Simulation summary

| Crystal | Space group | System | Functional | Remark | Result | experimental value |
|---|---|---|---|---|---|---|
| hexagonal K2OSe | #186 | +1.6% uniaxial strain along [0001], other dimensions held | GGA-PBEsol | - | theoretical lowest direct bandgap 0.846 eV | - |
| monoclinic Al3As6Ga2In | #8 | -1% biaxial strain in the (001) plane | PET-OMat-S+D3(BJ) (machine-learned potential) | - | average volume per atom 23.4 Å3/atom | - |
| MoSe2 | - | sheet | r2SCAN+SOC | - | theoretical lowest direct bandgap 1.574 eV | - |
| NaLiBa6N2 | P-6m2 | +3% biaxial strain in the (0001) plane, other dimensions held | RPBE | - | DOS near EF (about ±0.2 eV) 0.685 states/eV per atom; energy relative to the unstrained structure 8.876 meV atom⁻¹; average in-plane stress (tensile positive) 1.075 GPa | - |
| orthorhombic CdF2H2Zn | #65 | at 5 GPa | SevenNet-0 (machine-learned potential) | doubtful: it relaxed to a cell whose proportions differ from the given one's by over 8% | average volume per atom 11.4 Å3/atom | - |
| WSi2 | Fm-3m | - | GGA-PBE | - | DOS near EF (about ±0.2 eV) 0.840 states/eV per atom; energy relative to the MoSi2-type phase 863.4 meV atom⁻¹ | - |
| tetragonal NbP | #109 | +2% biaxial strain in the (001) plane | MACE-MPA-0 (machine-learned potential) | - | energy relative to the unstrained structure 14.47 meV atom⁻¹; average in-plane stress (tensile positive) 7.160 GPa | - |
| WMoO6 | Cmm2 | - | GGA-PBEsol | - | theoretical lowest direct bandgap 1.005 eV | - |
| In3GaTe4 | - | sheet, +4.5% biaxial strain in its plane | TPSS | doubtful | reciprocal of the direction-averaged inverse hole effective mass 1.086 mₑ | - |
| α-BeCl2 | #72 | -2% biaxial strain in the (100) plane | rVV10 | - | reciprocal of the direction-averaged inverse hole effective mass 2.834 mₑ; energy relative to the unstrained structure 2.676 meV atom⁻¹; average in-plane stress (tensile positive) -1.016 GPa | - |
| tetragonal CdO4Zn3 | #123 | - | MACE-MPA-0 (machine-learned potential) | - | heat of formation -1.30 eV atom⁻¹ | - |
| monoclinic Te4V | #15 | - | rev-vdW-DF2 | - | heat of formation -0.12 eV atom⁻¹ | - |
| monoclinic HgSeSnTe | #6 | - | rVV10 | - | density 7.433 g/cm^3; mean nearest-neighbor separation 2.947 Å; lattice parameter along the a axis 4.339 Å; lattice parameter b 4.322 Å; unit cell dimension c 12.53 Å; conventional unit-cell parameter β 90.09 deg | - |
| hexagonal AlAsBN | #187 | - | DFT-LDA | - | reciprocal of the direction-averaged inverse hole effective mass 0.210 mₑ; arithmetic mean of the Voigt and Reuss shear moduli 47.79 GPa; VRH Young's modulus 119.5 GPa; elastic stiffness c11 406.3 GPa; elastic stiffness c12 139.3 GPa | - |
| RuCo2PdSi8 | P4/mmm | - | GGA-PBE | - | lattice parameter along the a axis 3.803 Å; unit cell dimension c 11.78 Å; density 5.362 g/cm^3; mean nearest-neighbor separation 2.345 Å | - |
| trigonal Br6CsTiTl | #156 | - | PET-MAD-S 1.6 (machine-learned potential) | - | heat of formation -1.61 eV atom⁻¹ | - |
| monoclinic Ge2N4Sn | #6 | - | GGA-PBE | doubtful | reciprocal of the direction-averaged inverse hole effective mass 3.245 mₑ | - |
| trigonal Ag2Au3Cu2Sn2 | #156 | - | MS2 | - | theoretical band gap 0.00 eV | - |
| hexagonal Hg2Th | #194 | -3.6% biaxial strain in the (10-10) plane | GGA-PBEsol | without LO-TO splitting | highest Γ-point phonon frequency 138 cm⁻¹ | - |
| monoclinic Al2InN6Sc3 | #12 | - | r²SCAN | doubtful | ⟨ε∞⟩ 7.794 | - |
| orthorhombic Ga2LuPd | #65 | on the lattice of LaPdGa2 | r²SCAN | - | theoretical band gap 0.00 eV | - |
| tetragonal Al2AsP | #115 | +3% shear strain between [100] and [001] | PBE0 | - | theoretical band gap 2.63 eV | - |
| ZrSnS3Se | P3m1 | - | PBE+D3(BJ) | - | density 4.692 g/cm^3; mean nearest-neighbor separation 2.591 Å; lattice parameter along the a axis 3.678 Å; unit cell dimension c 11.63 Å; mean distance d_avg of the 6 nearest atoms from the Zr site 2.620 Å | - |
| SnGe3 | P-3m1 | -1.6% biaxial strain in the (0001) plane | DFT-LDA | - | lowest optical phonon frequency at Γ (imaginary shown as negative) 39.86 cm⁻¹ | - |
| AgKBr2 | P4/mmm | - | PBE+D3(BJ) | - | heat of formation -1.11 eV atom⁻¹ | - |
| MoSi7C8 | R3m | +1% uniaxial strain along [0001] | r²SCAN | - | lattice parameter along the a axis 3.084 Å; unit cell dimension c 62.55 Å; density 3.758 g/cm^3; mean nearest-neighbor separation 1.897 Å; shortest Mo nearest-neighbour distance 2.014 Å; maximum first-shell bond length around molybdenum 2.130 Å | - |
| cubic Sn3Te4Zn | #221 | - | GGA-PBE | - | arithmetic mean of the Voigt and Reuss shear moduli 24.78 GPa; VRH Young's modulus 62.15 GPa; elastic stiffness c11 109.8 GPa; elastic stiffness c12 8.21 GPa; elastic stiffness c44 14.63 GPa; Poisson's ratio (Voigt–Reuss–Hill average) 0.254 | - |
| sudburyite (PdSb) | P63/mmc | - | r²SCAN | - | DOS near EF (about ±0.2 eV) 0.412 states/eV per atom; mean carrier speed at the Fermi energy 8.701 10⁵ m/s | - |
| trigonal C8PbSi7 | #156 | +0.75% uniaxial strain along [0001] | GFN1-xTB (tight binding) | - | theoretical lowest direct bandgap 2.358 eV | - |
| Ac2ZnSn | Fm-3m | +0.5% biaxial strain in the (001) plane | DFT-LDA | - | average volume per atom 30.1 Å3/atom | - |
| cubic GaInLiPt | #216 | - | TPSS | - | average volume per atom 16.2 Å3/atom | - |
| monoclinic CoF4Li | #14 | - | GGA-PBE | not the ground state | largest on-site spin moment 2.941 μB | ordered moment 3.62 μB (for Co, 2 K, neutron powder diffraction) |